{"formula": "HfGe7O16", "sg": "P2", "case": "(102) surface", "xc": "r2SCAN meta-GGA", "γ_surf [J/m²]": 1.04}
{"formula": "BaSc12S14", "sg": "P4/mmm", "xc": "r2SCAN meta-GGA", "net magnetic moment μ [μB/atom]": 0.00}
{"formula": "barium orthothiosilicate", "sg": "Pnma", "xc": "PBEsol ΔSCF, scaled to measurement", "estimated E_abs (Ce³⁺, lowest 4f→5d) [eV]": 3.21}
{"formula": "nickel dinitrate", "sg": "P-1", "xc": "r2SCAN+U+rVV10", "rigidity modulus [GPa]": 24, "E [GPa]": 59}
{"formula": "CuMg4O5", "sg": "I4/m", "case": "ion: O, by: vacancy, directions: 1", "xc": "r2SCAN+U (on a learned potential's structures, which DFT didn't relax again where its forces were small, with any size correction from that potential's own relaxations)", "remark": "here with no correction for the supercell's size", "activation energy for oxygen migration by the vacancy mechanism along the most favourable path [eV]": 3.08}
{"formula": "Sn3Ta7O20", "sg": "C2/c", "xc": "DFT (PBEsol)", "net magnetic moment μ [μB/atom]": 0.00}
{"formula": "MgScSi2Te6", "sg": "R3", "xc": "r2SCAN+rVV10", "E_f [eV/atom]": -0.58}
{"formula": "CuSb", "sg": "P63/mmc", "xc": "r2SCAN meta-GGA", "bulk modulus B [GPa]": 91}
{"formula": "Ba2Pt", "sg": "Pnma", "xc": "r2SCAN+rVV10", "net magnetic moment μ [μB/atom]": 0.00}
{"formula": "Gd3Sb5O12", "sg": "I-43m", "xc": "r2SCAN meta-GGA", "remark": "the magnetic order is undecided", "maximum on-site magnetic moment [μB]": 6.86, "saturation magnetization [T]": 0.25, "energy gain of the FM state over the most stable alternative spin configuration [meV per magnetic atom]": -1}
{"formula": "LaCuSb2", "sg": "P4/nmm", "case": "(103) surface", "xc": "DFT (PBEsol)", "work function φ [eV]": 3.92}
{"formula": "B3As2P", "sg": "Imm2", "xc": "HSE06 hybrid DFT", "computed VBM–CBM gap [eV]": 1.79}
{"formula": "Li4IrPtGa2", "sg": "R3m", "xc": "r2SCAN meta-GGA", "E_f [eV/atom]": -0.57}
{"formula": "V2In2N", "sg": "R-3m", "xc": "r2SCAN meta-GGA", "E_f [eV/atom]": -0.56}
{"formula": "LaOsIrB2", "sg": "Fdd2", "case": "(110) surface", "xc": "r2SCAN meta-GGA", "work function φ [eV]": 4.21}
{"formula": "PdRuF6", "sg": "R-3", "xc": "r2SCAN meta-GGA", "rigidity modulus [GPa]": 21, "E [GPa]": 54}
{"formula": "Ca2Si5N8", "sg": "P21", "xc": "an estimate of Ce³⁺'s light (r2SCAN+U ΔSCF and a learned potential's force constants, scaled to measurement)", "estimated photon energy of 5d → 4f emission from trivalent cerium [eV]": 2.54}
{"formula": "InAl2P3", "sg": "Cmc21", "case": "start: r²SCAN", "xc": "G0W0@r2SCAN", "smallest direct quasiparticle gap from G0W0 on top of r2SCAN [eV]": 2.98, "direct QP gap minus fundamental QP gap (G_0W_0 from r2SCAN) [eV]": 0.20}
{"formula": "RhSiP", "sg": "Pmn21", "case": "(110) surface", "xc": "r2SCAN meta-GGA", "γ_surf [J/m²]": 1.33}
{"formula": "V6Mo5Ru", "sg": "Immm", "case": "(101) surface", "xc": "r2SCAN meta-GGA", "work function φ [eV]": 4.10}
{"formula": "NdYSeS2", "sg": "Pnma", "xc": "HSE06+D3", "remark": "4f levels left out", "computed VBM–CBM gap [eV]": 1.15}
{"formula": "Zr3SiO8", "sg": "I-42m", "case": "(110) surface", "xc": "r2SCAN meta-GGA", "γ_surf [J/m²]": 1.48}
{"formula": "Heusler Ir2MnAl", "case": "(111) surface", "xc": "r2SCAN meta-GGA", "γ_surf [J/m²]": 2.80}
{"formula": "BiInO3", "sg": "Pnma", "xc": "r2SCAN+rVV10", "computed VBM–CBM gap [eV]": 3.03}